PBE+D3(BJ) predicts that ordered Sb$_2$Se$_{1.5}$Te$_{1.5}$ (space group No. 12) has a volume of 28.9 Å³ per atom.

MACE-MPA-0 (machine-learned potential) gives Co2 Ge4 Pd1 Pt1 (space group No. 6) a volume of 14.9 Å³ per atom.

In the lab, NbC (Fm-3m) shows a volume of 11.16 Å³/atom (diffraction). PET-MAD-S 1.6 (machine-learned potential) predicts that niobium(IV) carbide (space group No. 71) has a volume of 11.4 Å³ per atom.

EAM (force field) predicts that Co6 Cu1 (space group No. 166) has a volume of 11.3 Å³ per atom.